YNiGa2 (Cmcm): theory against experiment

Volume
- calculated, DFT (LDA): 16.15 Å³/atom
- calculated, DFT-PBEsol: 16.68 Å³/atom
- calculated, DFT-r2SCAN: 17.13 Å³/atom
- calculated, vdW-DF3-opt2: 16.91 Å³/atom
- calculated, PET-OMat-S (machine-learned potential): 17.43 Å³/atom
- calculated, r2SCAN+rVV10: 16.94 Å³/atom
- calculated, MACE-MPA-0 (machine-learned potential): 17.41 Å³/atom
- calculated, DFT-PBE: 17.48 Å³/atom
- calculated, HISS: 16.99 Å³/atom
- calculated, DFT-HSE06: 17.18 Å³/atom
- measured: 17.18 Å³/atom (diffraction)